cubic GaN, at 4 GPa
functional: r²SCAN
lattice constant a: 4.477 Å
density: 6.198 g/cm³
mean distance to the nearest neighbour: 1.939 Å
shortest distance from Ga to its first shell of neighbours: 1.939 Å
longest distance from Ga to its first shell of neighbours: 1.939 Å
change in volume: -1.938 %
measured: GaN (zincblende, F-43m) at ambient pressure: a = 4.5 Å (298 K), density 6.095 g/cm³

ZnO (space group P3m1)
functional: HSE06
remark: without LO-TO splitting
highest zone-center phonon frequency: 571 cm-1
measured: ZnO (P63mc): highest zone-centre phonon 551.7 cm⁻¹ (single crystal, 10 K, inelastic neutron scattering)

KY2NbO6 (space group R3)
functional: r2SCAN+D3(BJ)
remark: doubtful
hole mass (harmonic mean over directions): 2.628 m_e

ordered Hf1.5Zr0.5Sn (space group P-4m2)
functional: SCAN
remark: doubtful: it includes the strain energy of another functional's geometry
formation energy: -0.4 eV/atom